{"formula": "rhombohedral InGeTe", "sg": "R-3m", "xc": "PBEsol", "upshift of the highest-wavenumber Raman line at 1% compressive linear strain [1/cm]": 2.64}
{"formula": "VFeSi2", "sg": "P21", "xc": "r2SCAN", "bulk elastic modulus [GPa]": 168}
{"formula": "cubic ordered Mg0.75Zn0.25Te", "sg": "P-43m", "xc": "an independent-particle absorption spectrum (r2SCAN+rVV10, shifted to G0W0's gap)", "computed absorption onset offset E_onset − E_g [eV]": 0.02, "Δn(589 nm)": 0.000, "optical constant n at 589 nm": 2.38}
{"formula": "tetragonal Zr2TcIn", "sg": "P4/mmm", "xc": "r2SCAN", "cell volume per atom [Å³/atom]": 19.9}
{"formula": "monoclinic Ti4CO5", "sg": "C2/m", "xc": "r2SCAN", "average interband ε_2 from 800 to 2500 nm": 8.6, "⟨σ_abs⟩/V over the 700–1350 nm band for a small sphere in H₂O [μm² per μm³]": 16.2, "⟨σ_abs⟩/V over the 400–700 nm band for a small sphere in H₂O [μm² per μm³]": 12.2}
{"formula": "monoclinic Sn2MoO6", "sg": "P21/c", "case": "temperature: 300", "xc": "Boltzmann equation in r2SCAN", "remark": "without scattering by spins", "average lattice thermal conductivity at 300 K from the Boltzmann transport equation with r2SCAN [W/(m·K)]": 22.31, "r2SCAN phonon thermal conductivity κ_ph in the direction of poorest heat conduction at 300 K [W/(m·K)]": 20.29, "maximum-to-minimum directional phonon thermal conductivity ratio at 300 K from the r²SCAN functional": 1.24}
{"formula": "Zn3BeTe4", "sg": "I-42m", "case": "temperature: 300, mass of: Be, mass: 65.4", "xc": "Boltzmann equation in r2SCAN+rVV10, with Be's mass set to 65.4", "r2SCAN Boltzmann-transport lattice thermal conductivity κ_lat at 300 K, averaged over x, y and z, with the mass of one element artificially changed [W/(m·K)]": 15.76, "phonon thermal conductivity κ_ph in the highest-κ direction at 300 K, from the Boltzmann equation with r2SCAN and a modified mass for one element [W/(m·K)]": 16.06, "κ_lat along the lowest-conductivity axis (T = 300 K, BTE, r²SCAN, mass of one atomic species changed) [W/(m·K)]": 15.15, "lattice thermal conductivity anisotropy κ_max/κ_min at 300 K with one element's mass changed (BTE, r2SCAN)": 1.06, "isotopically pure average lattice thermal conductivity at 300 K (r2SCAN, BTE, one element's mass changed) [W/(m·K)]": 16.32, "average phonon linewidth-to-frequency ratio at 300 K from the r2SCAN Boltzmann transport equation with the mass of one element modified [%]": 0.72}
{"formula": "orthorhombic Cu2CdSiS4", "sg": "Pmn21", "observed": "volume 19.24 Å³/atom (diffraction)", "xc": "r2SCAN", "cell volume per atom [Å³/atom]": 19.1}
{"formula": "monoclinic Zr2NbC", "sg": "C2/m", "xc": "r2SCAN", "shear modulus [GPa]": 48, "elastic modulus (E) [GPa]": 129}
{"formula": "BaIn2Ge2", "sg": "P-3m1", "case": "(0001) surface", "xc": "r2SCAN+rVV10", "surface energy γ [J/m²]": 0.74}
{"formula": "Heusler Co2FeGa (110) surface", "xc": "r2SCAN", "surface energy γ [J/m²]": 2.23}
{"formula": "tetragonal LaIr2Ge2", "sg": "P4/nmm", "observed": "superconducting temperature 1.5 K", "xc": "Eliashberg theory (on r2SCAN's linear response, with PBEsol's spin-orbit correction)", "γ (r2SCAN, with SOC correction if any) [mJ/(mol K²)]": 8.77, "superconducting transition temperature from anisotropic Eliashberg theory in r2SCAN, including any correction for spin-orbit coupling [K]": 1.4, "dimensionless e-ph coupling constant": 0.55, "isotropic Migdal–Eliashberg critical temperature [K]": 1.3, "r2SCAN Fermi-surface spread of the superconducting gap Δ_k, including any spin-orbit correction [%]": 36, "clean-limit London penetration depth (r2SCAN, with any spin-orbit correction) [nm]": 68}
{"formula": "monoclinic CaLaMgTaO6", "sg": "Pc", "xc": "MPB, on r2SCAN with the gap of HSE06", "short-wavelength limit of anomalous group-velocity dispersion in a waveguide [nm]": 573}
{"formula": "tetragonal ordered Mg0.2Zn0.8S", "sg": "I-4", "case": "temperature: 300", "xc": "r2SCAN+rVV10", "c-axis lattice thermal conductivity at 300 K from the Boltzmann transport equation with r2SCAN [W/(m·K)]": 20.21}
{"formula": "monoclinic SrSn2O3", "sg": "P21/c", "case": "temperature: 300", "xc": "Boltzmann equation in r2SCAN+rVV10", "average lattice thermal conductivity at 300 K from the Boltzmann transport equation with r2SCAN [W/(m·K)]": 3.41, "lattice thermal conductivity along the least conductive direction at 300 K (BTE, r2SCAN) [W/(m·K)]": 1.16, "max-to-min anisotropy ratio of the phonon thermal conductivity at 300 K from r²SCAN BTE calculations": 4.77, "mean relative phonon linewidth at 300 K (BTE, r2SCAN) [%]": 1.80, "wave-like tunneling fraction of the lattice thermal conductivity at 300 K from the Boltzmann transport equation with r2SCAN [%]": 8.00}
{"formula": "rhombohedral CaSb2Te4", "sg": "R-3m", "xc": "a photodiode's simulation (drift-diffusion, with HSE06's gap and carriers and r2SCAN+rVV10's spectrum)", "photodiode 3 dB bandwidth [GHz]": 8.83, "product of 3 dB bandwidth and QE [GHz]": 8.83, "saturation current density J_sat [A/cm²]": 1905.0, "quantum efficiency η at λ = 850 nm [%]": 100}
{"formula": "monoclinic holmium oxysulfate", "sg": "C2/c", "xc": "HSE06", "remark": "4f levels left out", "computed minimum direct band gap [eV]": 7.24}
{"formula": "rhombohedral HfTaC2", "sg": "R-3m", "xc": "r2SCAN", "formation energy [eV per atom]": -0.91}
{"formula": "orthorhombic InSbSe", "sg": "Pnma", "xc": "r2SCAN", "magnetization M [Bohr magnetons per atom]": 0.00}
{"formula": "tetragonal BaIn2Al2", "sg": "I4/mmm", "xc": "r2SCAN", "formation energy [eV per atom]": -0.36}
{"formula": "Li2SrMg2", "sg": "R-3m", "xc": "r2SCAN", "degree of current spin polarization (negative when minority-spin dominated) [%]": 0.00, "lowest Drude plasma frequency in any crystal direction [eV]": 3.50, "maximum directional plasma frequency ω_p,max [eV]": 4.86, "resistivity–mean free path product [10⁻¹⁶ Ω m²]": 16.5, "ρ × λ (best axis) [10⁻¹⁶ Ω m²]": 14.0, "resistivity times electron mean free path along the axis where the product is largest [10⁻¹⁶ Ω m²]": 25.5}
{"formula": "hexagonal indium(II) telluride", "sg": "P63/mmc", "observed": "InTe (I4/mcm): density 6.29 g/cm³ (298 K); InTe (P63/mmc): band gap 1.8 eV (film, 2 layers, scanning tunnelling spectroscopy)", "xc": "HSE06+D3", "computed minimum direct band gap [eV]": 1.08, "ρ [g/cm³]": 5.93, "energy above the convex hull of competing phases [meV/atom]": -18}
{"formula": "tetragonal Cd4BeS5", "sg": "I-4", "xc": "Boltzmann equation in r2SCAN", "wave-like tunneling fraction of the lattice thermal conductivity at 300 K from the Boltzmann transport equation with r2SCAN [%]": 1.63, "maximum-to-minimum directional phonon thermal conductivity ratio at 300 K from the r²SCAN functional": 1.24, "r2SCAN phonon thermal conductivity κ_ph in the direction of poorest heat conduction at 300 K [W/(m·K)]": 5.07, "mean phonon Γ/ω (r2SCAN, 300 K) [%]": 1.2, "average lattice thermal conductivity at 300 K from the Boltzmann transport equation with r2SCAN [W/(m·K)]": 5.90}
{"formula": "rhombohedral Ba4ZrO6", "sg": "R-3c", "xc": "r2SCAN's bands fitted to HSE06's (with spin-orbit coupling)", "E_g of the adopted band structure in HSE06 with spin-orbit interaction [eV]": 4.58}
{"formula": "NaCl-type lutetium monosulfide", "xc": "r2SCAN", "ρ [g/cm³]": 8.92, "E_coh [eV per atom]": 5.71, "total DOS at the Fermi energy [per eV per atom]": 0.406}
{"formula": "chalcopyrite BeSiAs2", "sg": "I-42d", "xc": "r2SCAN", "formation energy [eV per atom]": -0.29}
{"formula": "tetragonal LiPN2", "sg": "I-42d", "xc": "DD-r2SCANH", "lowest direct band-to-band transition energy minus band gap in DD-r2SCANH [eV]": 0.91}
{"formula": "Mg2Co3AlS8", "sg": "R-3m", "xc": "Boltzmann equation in r2SCAN", "wave-like tunneling fraction of the lattice thermal conductivity at 300 K from the Boltzmann transport equation with r2SCAN [%]": 1.49, "max-to-min anisotropy ratio of the phonon thermal conductivity at 300 K from r²SCAN BTE calculations": 1.08, "lattice thermal conductivity along the least conductive direction at 300 K (BTE, r2SCAN) [W/(m·K)]": 17.30, "mean relative phonon linewidth at 300 K (BTE, r2SCAN) [%]": 0.51, "lattice thermal conductivity (κ_xx + κ_yy + κ_zz)/3 at 300 K in r2SCAN [W/(m·K)]": 18.3}
{"formula": "tetragonal Cu3AsS4", "sg": "I-42m", "observed": "band gap 1.2 eV, density 4.4 g/cm³ (luzonite, specific gravity of mineral)", "xc": "r2SCANh", "computed minimum direct band gap [eV]": 0.91, "computed band gap with SOC [eV]": 0.78, "ρ [g/cm³]": 4.52, "energy above the convex hull of competing phases [meV/atom]": -4}
{"formula": "monoclinic magnesium metaborate", "sg": "C2/c", "xc": "HSE06, on the structure from r2SCAN+rVV10", "ion-clamped dielectric constant from the HSE06 hybrid functional": 2.83}
{"formula": "trigonal Ca9Bi3N2 (0001) surface", "sg": "P-3m1", "xc": "r2SCAN", "electron work function [eV]": 3.39}
{"formula": "Fe3NiP4", "sg": "Pm", "xc": "r2SCAN", "r2SCAN full-QHA average linear CTE at 300 K [10⁻⁶/K]": 10.4, "proportion of the positive part of the thermal expansion coefficient α at 300 K cancelled by phonons with Grüneisen parameter γ < 0, from the r2SCAN functional [%]": 2}